Simulation summary

monoclinic Zr4Co2In5 in P2/m | r²SCAN+rVV10 | E_f: -0.42 eV/atom
wurtzite-derived Zn2PN3 | G₀W₀@r²SCAN, before the exciton | computed G0W0 band gap without excitonic effects: 4.42 eV
orthorhombic Sr2Ni3Si2 in Pmma | linear response in r²SCAN | electron-phonon coupling strength from r²SCAN with any correction for spin-orbit interaction: 0.50
ZrIr in Cmcm, (131) surface | r²SCAN | surface formation energy: 1.81 J m-2
VS in P63/mmc | r²SCAN | computed smallest direct gap: 1.25 eV
Cu2CdSnTe3S in Cm | r²SCAN+rVV10 | κ_L along the highest-κ direction at 300 K (r2SCAN, BTE): 4.42 W/m·K
monoclinic BaRhBi in C2/m | GGA-PBEsol | shear modulus of elasticity: 18 GPa | Young modulus: 48 GPa
Sr4SeS3 in Pm-3m | Boltzmann equation in r²SCAN | coherence fraction κ_C/(κ_P + κ_C) at 300 K from r2SCAN BTE calculations: 2.19 % | κ_ph anisotropy ratio (max/min, 300 K, r2SCAN-BTE): 1.00 | 300 K lattice thermal conductivity (LTC) in the lowest-κ direction from r2SCAN Boltzmann transport calculations: 9.07 W/m·K | average phonon linewidth-to-frequency ratio at 300 K from the Boltzmann transport equation with r2SCAN: 1.37 % | Tr(κ_L)/3 at 300 K from DFT (r2SCAN) and the Boltzmann transport equation: 9.07 W/m·K | r²SCAN κ_l,avg at T = 300 K and grain size d = 20 nm: 2.79 W/m·K
cubic Li2MgSi in P-43m | r²SCAN | E_f: -0.27 eV/atom
cubic barium stannate, temperature: 300 | Boltzmann equation in PET-MAD, on a structure that the potential relaxed and DFT didn't | relative coherence contribution to the lattice thermal conductivity at 300 K (BTE, machine-learned potential): 3.21 % | MLIP-BTE ratio of four-phonon to total scattering for heat-conducting modes at T = 300 K: 10.3 % | mean free path above which phonons carry half of the heat at 300 K (Boltzmann transport, machine-learned potential): 12.2 nm | 300 K lattice thermal conductivity (LTC) along a from the Peierls–Boltzmann equation using a machine-learned potential: 8.90 W/m·K | lattice thermal conductivity along the b axis at 300 K from the Boltzmann transport equation with a machine-learning potential: 8.90 W/m·K | lattice thermal conductivity κ_L in the c direction at 300 K from the phonon BTE with a machine learning interatomic potential: 8.90 W/m·K; vs experiment: thermal conductivity = 9.7 W/(m K) (cubic, ceramic, 298 K), thermal conductivity = 9.7 W/(m K) (polycrystal, 95% dense, 295 K, from thermal diffusivity and heat capacity)
WRu7 in P-6m2 | Ziman's formula (on r²SCAN's electron-phonon coupling, with PBEsol's spin-orbit correction) | (1/ρ)(dρ/dT) of the phonon-limited resistivity at 300 K in r2SCAN with any SOC correction: 0.380 % per K
hexagonal silver iodide in P6_3mc | at 0 K, r²SCAN+rVV10 | largest clamped electro-optic coefficient: 0.62 pm/V | maximum n³r (clamped): 6.9 pm/V | clamped (n³r/ε)_max with ε along the field: 1.19 pm/V